Benchmark for NH4MoO3(IO3) (Pna21)

Volume. Calculations give 11.34 Å³/atom with r2SCAN+U. Measurements give 11.24 Å³/atom (296 K, diffraction).